Computed values

Formula; Space group; System; Theory; Remark; Result; observed
(100) Mg2PN3 surface; Cmc2_1; -; r²SCAN; about 1.2 eV more on a face of like energy; "semilocal ionisation energy 3.79 eV; semilocal electron affinity -0.51 eV"; -
(10-2) AgAuSe4 surface; P2_1/m; -; r²SCAN; -; surface energy 0.3 J/m2; -
(31-2) Er2RhGa3 surface; Cm; -; r2SCAN+rVV10; -; surface energy 1.5 J/m2; -
Al7Ru8IrO32; P-1; -; HSE; -; theoretical band gap 0.7 eV; -
(201) AuAsTe surface; C2/m; -; r2SCAN+rVV10; -; surface energy 0.4 J/m2; -
(111) red copper oxide surface; Pn-3m; -; the study of adsorption in HSE06 (starting from r2SCAN's structures); -; adsorption energy of CO by HSE06 -1.27 eV; -
MnGa2F6; Pnma; -; r²SCAN; -; "density 3.93 g/cm³; energy above competing phases 74 meV/atom; cohesive energy 4.19 eV/atom"; -
chalcopyrite copper indium selenide; -; -; r²SCAN; -; volume 25 Å³/atom; volume = 24.26 Å³/atom (diffraction)
(101) Cu4Se5S surface; Pmmn; -; r²SCAN; -; surface energy 0.3 J/m2; -
indium trihydroxide; R-3; start: r²SCAN; G₀W₀@r2SCAN; -; "least direct gap by G0W0 from r2SCAN 5.78 eV; excess of the least direct gap over the band gap by G0W0 from r2SCAN 0.14 eV"; In(OH)3 (Im-3): band gap = 5.17 eV
BaSrO2; R-3m; S(i) defect; r2SCAN, against HSE06's band edges; -; "defect's donor level, below the conduction-band bottom 2.38 eV; defect's acceptor level, above the valence-band top 2.91 eV; defect's deepest level, from the nearer band edge 1.62 eV"; -
(110) HfVTc surface; Imma; -; r²SCAN; -; surface energy 3.0 J/m2; -